Simulation summary

Q: What does DFT (r2SCAN) give for Sn<sub>2</sub>SbAs<sub>5</sub> (space group Fmm2, no. 42)?
A: The mean As–neighbor distance (6 nearest neighbors) is 2.918 Å.

Q: What does DFT (PBEsol) give for BaRhInSn (space group R3m, no. 160)?
A: The (ρλ)_avg over directions is 16.94 10⁻¹⁶ Ω m², the basal-plane ρλ is 15.07 10⁻¹⁶ Ω m², the product of resistivity and electron mean free path along the c direction is 22.52 10⁻¹⁶ Ω m², the polycrystalline Poisson's ratio ν (Hill average) is 0.321, the aggregate compressional wave velocity V<sub>P</sub> is 3.505 km s⁻¹ and the polycrystalline transverse sound velocity is 1.799 km s⁻¹.

Task: estimate the HISS result for rock salt titanium carbide (space group Fm-3m, no. 225) (+2% strain along [111], no Poisson relaxation).
Answer: calculated band gap E<sub>g</sub> 0.00 eV

Task: estimate the hybrid DFT (HSE06) result for HgMnSSe (space group Cm, no. 8) (remark: not the ground state).
Answer: volumetric mass density 5.871 g cm⁻³, mean nearest-neighbour distance 2.523 Å, lattice constant a 15.41 Å, length of lattice vector b 4.203 Å, lattice constant c 7.222 Å and β (conventional cell) 117.6 deg

Experiment gives Ti2Cd (I4/mmm) a volume of 18.36 Å³/atom (diffraction).
Task: estimate the optPBE-vdW result for Ti<sub>2</sub>Cd (space group Fmmm, no. 69).
Answer: V/N 18.6 Å³ per atom

Task: estimate the hybrid DFT (HSE06) result for Ca<sub>2</sub>Pd<sub>4</sub>SiGeAs<sub>2</sub> (space group Amm2, no. 38).
Answer: V/N 18.4 Å³ per atom

Task: estimate the WC result for CaAu (space group Cmcm, no. 63).
Answer: density of states within about 0.2 eV of the Fermi energy 0.578 states/eV per atom and average v<sub>F</sub> 5.347 10⁵ m/s

Task: estimate the hybrid DFT (HSE06) result for Ba<sub>2</sub>AgAu<sub>4</sub>Sb<sub>3</sub> (space group P-4m2, no. 115).
Answer: density of states within about 0.2 eV of the Fermi energy 0.232 states/eV per atom